Computed values

Within r²SCAN, Ni3CoS4 in P-43m is found to have a Re εr at 633 nm wavelength of -3.5 and an imaginary part of the dielectric function at 633 nm of 9.0.
cubic Ca2P in #225 was studied in r²SCAN+rVV10, where its atomic volume equals 26.1 A^3/atom.
Within r²SCAN, orthorhombic Zn5Ge in #65 is found to have a zinc 3d occupation number per atom of 10, an occupied Zn 3d band centre relative to EF of -7.91 eV, a germanium 4s occupation number per atom of 1.9, an occupied Ge 4s band centre relative to EF of -8.69 eV, a germanium 4p occupation number per atom of 3.8 and an occupied Ge 4p band centre relative to EF of -3.97 eV.
Within r²SCAN, hexagonal Ca10Pt7Si3 in #193 is found to have a R(450 nm) of 38 %, a R(550 nm) of 57 %, a R(633 nm) of 62 % and a R(650 nm) of 62 %.
ScUTe3 in Cmcm was studied in r²SCAN+rVV10, where its Vzz at the Sc nucleus equals -1.28 ×10²¹ V/m², its quadrupole asymmetry parameter for scandium equals 0.09, its magnitude of e²qQ/h at the Sc site equals 6.84 MHz and its highest Sc NQR frequency equals 1.46 MHz.
rhombohedral TlScIn2F6 in #148 was studied in r²SCAN, where its average volume of thallium atoms by Bader partitioning equals 29.7 Å3, its average volume of scandium atoms by Bader partitioning equals 8.2 Å3, its average volume of indium atoms by Bader partitioning equals 28.7 Å3 and its average volume of fluorine atoms by Bader partitioning equals 15.3 Å3.
Within r²SCAN+U, KCuPO4 in Cmce is found to have a magnitude of e²qQ/h at the Cu site of 44.2 MHz, a highest Cu NQR frequency of 22.7 MHz, a Vzz at the P nucleus of -3.90 ×10²¹ V/m² and a quadrupole asymmetry parameter for phosphorus of 0.64.
Zr2O in P312 was studied in r²SCAN, where its average volume of zirconium atoms by Bader partitioning equals 18.9 Å3 and its average volume of oxygen atoms by Bader partitioning equals 10.4 Å3.
Within r²SCAN, monoclinic Sr2In3Sn in #8 is found to have an interband ε2 averaged over 800–2500 nm of 30.
Within r²SCAN, Nb12InSb3 in Pmmm is found to have a bare conduction-electron plasma energy Ep of 2.47 eV, a minimum unscreened plasma energy over polarizations of 2.36 eV, a first (lowest) plasmon energy of 19.97 eV, a solar absorptance of an opaque sample of 40 %, a visible light transmittance of a 10 nm film of 17 % and a hyperbolic bandwidth of 0.00 eV.
BeTe in F-43m was studied in HSE, where its calculated smallest direct gap equals 4.48 eV, its calculated SOC-corrected band gap equals 2.38 eV and its calculated minimum vertical band gap in the presence of SOC equals 4.12 eV. Experimentally, it has a smallest direct gap of 4.1 eV (zinc blende, 300 K, optical reflection) and a band gap of 2.7 eV (zincblende).
Within r²SCAN, hexagonal Ba2RhTaO6 in #194 is found to have an energy above hull (E_hull) of 0.0 meV atom⁻¹, an atomisation energy per atom of 6.20 eV/atom, a volumetric mass density of 7.90 g cm⁻³ and a spin-orbit-corrected formation energy per atom of -2.753 eV/atom.